triclinic calcium niobium oxide (CaNbO₄) in No. 2 / HSE06 / magnetic moment 0.0 μB per atom
Cs2PtI4 in P4/mmm / r2SCAN+rVV10 / density 4.69 g/cm³ / energy above competing phases 68 meV/atom / cohesive energy 2.97 eV/atom
tetragonal Ti₄WIr₃ intermetallic in No. 139 / Eliashberg theory (on r2SCAN's linear response, with PBEsol's spin-orbit correction) / product of λ and the phonons' mean square energy in r2SCAN, with any correction for spin-orbit coupling 173 meV² / logarithmic mean energy of the phonons that couple 13.7 meV
rhombohedral Y₂CTe in No. 166, temperature: 300, mass of: C, mass: 3.0 / Boltzmann equation in r2SCAN, with C's mass set to 3 (remark: without scattering by electrons; metallic, and in good metals electrons carry most of the heat; the lattice part leaves out scattering by electrons, so may be too high) / lattice thermal conductivity along b at 300 K by the Boltzmann equation in r2SCAN, with one element's mass changed 7.40 W/(m K) / lattice thermal conductivity along c at 300 K by the Boltzmann equation in r2SCAN, with one element's mass changed 9.35 W/(m K)
HgGa4Sb4Te in Cm / r2SCAN+rVV10 / formation energy -0.2 eV per atom
La3AuO in Pnma / r2SCAN / shear modulus 25 GPa / Young's modulus 66 GPa
monoclinic sodium vanadium oxide (NaV₃O₇) in No. 5 / HSE06, on the structure from r2SCAN+U / electronic permittivity 4.39
Pr4Cu2O7 in C2/m / HSE06 (remark: 4f levels left out) / calculated least direct gap 3.58 eV
tetragonal indium sulfide (In₁₁S₁₆) in No. 115, (001) face / r2SCAN+rVV10 / surface energy 0.4 J/m²
orthorhombic calcium gallium oxide (Ca₅Ga₆O₁₄) in No. 36 / r2SCAN / free path beyond which half of the heat is carried at 300 K by the Boltzmann equation in r2SCAN 27.5 nm / share of the heat-carrying phonons' scattering that is by four-phonon collisions at 300 K by the Boltzmann equation in r2SCAN 12.5 %
α-Pt₂Si / G0W0 from r2SCAN / lifetime of electrons at 2 eV by G0W0 9.4 fs / inelastic mean free path of electrons at 2 eV by G0W0 11.0 nm / inelastic mean free path of electrons at 5 eV by G0W0 2.3 nm / lifetime of holes at 2 eV by G0W0 14.3 fs / inelastic mean free path of holes at 2 eV by G0W0 9.7 nm
monoclinic LaTaO₄ / r2SCAN with the gap of HSE06, with independent particles / highest principal refractive index at 633 nm 2.15
CuGaTeS in Cc / r2SCAN / density 5.38 g/cm³ / energy above competing phases 40 meV/atom / cohesive energy 3.48 eV/atom
orthorhombic samarium gallium antimonide (SmGaSb₂) in No. 20, (151) face / r2SCAN / surface energy 0.7 J/m²
trigonal calcium yttrium selenide (Ca₂YSe₃) in No. 164 / r2SCAN+rVV10 / width of the clear window above the lowest plasmon 1.58 eV / width of the hyperbolic range of photon energy 0.55 eV / chroma C* 20 / lightness L* 31 / redness a* 5 / yellowness b* -20
orthorhombic zirconium indium hydride (Zr₃InH₂) in No. 40 / r2SCAN / magnetic moment 0.2 μB per atom
monoclinic Rb₂Ge₂S₅ in No. 15 / r2SCANh / volume 30 Å³ per atom
orthorhombic cobalt titanium nitride (CoTi₆N₄) in No. 63 / r2SCAN+rVV10, for the best-conducting or the mean polarisation (remark: above a zero of ε1 at 1.92 eV that is too damped to count) / energy of the lowest plasmon for the best-conducting or the mean polarisation 12.30 eV
monoclinic Cu₂HgSiTe₂Se₂ in No. 5 / HSE06 / formation energy -0.3 eV per atom
tetragonal lead palladium fluoride (PbPdF₄) in No. 140 / PBE0 / electronic permittivity 3.03 / lowest optical vibration at Γ 58 cm⁻¹ / highest vibration at Γ, with the longitudinal shift 549 cm⁻¹
tetragonal Cr₈Rh intermetallic in No. 139, (301) face / r2SCAN / surface energy 2.4 J/m²
α-LiAlO₂ in No. 166 / r2SCANh / formation energy -3.0 eV per atom; vs observed: LiAlO2 (P41212): formation enthalpy = -1190 kJ/mol (298 K, Kubaschewski's thermochemical tables)
orthorhombic sodium oxide (NaO₃) in No. 44 / r2SCAN+U, quasi-harmonic to first order / mean linear thermal expansion at 300 K by r2SCAN+U 42.0 10⁻⁶/K / mean Grüneisen parameter at 300 K by r2SCAN+U 1.26 / thermal pressure coefficient at 300 K by r2SCAN+U 3.08 MPa/K / thermal expansion along a at 300 K by r2SCAN+U 66.2 10⁻⁶/K / thermal expansion along b at 300 K by r2SCAN+U -0.3 10⁻⁶/K / thermal expansion along c at 300 K by r2SCAN+U 60.2 10⁻⁶/K
monoclinic La₄Mg₃Co₂ intermetallic in No. 10, (10-2) face / r2SCAN / surface energy 0.8 J/m²